In experiments on unstrained BrNTi (Pmmn), the volume is 18.26 Å³/atom (diffraction). Calculations on BrNTi (space group R3̄m) (under biaxial strain of -0.75% in the (0001) plane) with PET-OMat-S+D3(BJ) (machine-learned potential) yield a mean atomic volume of 15.8 Å3/atom.
With LAK, we obtain for CsKGe2Bi2 (space group P3m1) a mean atomic volume of 38.8 Å3/atom.
With PBEsol, we obtain for Ti2ZrSiGe5 (space group C2) a mean atomic volume of 16.0 Å3/atom.
Calculations on NbFe3Te4 (space group P-43m) with r²SCAN yield a mean atomic volume of 27.0 Å3/atom.
Calculations on Cl₄F₂SnTl₂ (space group C2/m) (under biaxial strain of +2% in the (001) plane) with rev-vdW-DF2 yield a mean atomic volume of 25.2 Å3/atom.
Measurements on S (Fddd) find a volume of 26.15 Å³/atom (293 K, diffraction). With rev-vdW-DF2, we obtain for S (space group P4₂/mnm) (remark: doubtful: the k-mesh, or the interpolation on it, may be too coarse) a mean atomic volume of 22.6 Å3/atom.
With PBEsol, we obtain for CrInO₂ (space group C2/m) (under biaxial strain of +1.5% in the (010) plane) a mean atomic volume of 12.7 Å3/atom.
With r²SCAN, we obtain for BaISe (space group Immm) a mean atomic volume of 41.6 Å3/atom.
With PBEsol, we obtain for Pb3CdSe4 (space group P4/mmm) (-4.5% uniaxial strain along [110]) a mean atomic volume of 26.1 Å3/atom.
With PBEsol, we obtain for CrFe₂Ru (space group I4̄m2) (remark: doubtful) a mean atomic volume of 11.4 Å3/atom.
In the lab, unstrained CoLaO3 (Pm-3m) shows a volume of 11.15 Å³/atom (diffraction). With MS2, we obtain for rhombohedral CoLaO₃ (under biaxial strain of -0.5% in the (0001) plane) a mean atomic volume of 10.9 Å3/atom.
Calculations on zeta-phase C₃Ta₄ with r²SCAN yield a mean atomic volume of 12.3 Å3/atom.
With PET-OMat-S (machine-learned potential), we obtain for S₆V₅ (space group P3̄1c) a mean atomic volume of 14.9 Å3/atom.
As measured, CaO (Fm-3m) has a volume of 13.92 Å³/atom (298 K, diffraction). Calculations on CaO with optPBE-vdW yield a mean atomic volume of 14.2 Å3/atom.
With PBEsol, we obtain for AgAl₂CuS₂Te₂ (space group C2) (P1-type order, 50% pairs of dissimilar atoms) a mean atomic volume of 23.4 Å3/atom.
With PBEsol, we obtain for CaP₂S₄ (space group I4/m) a mean atomic volume of 22.3 Å3/atom.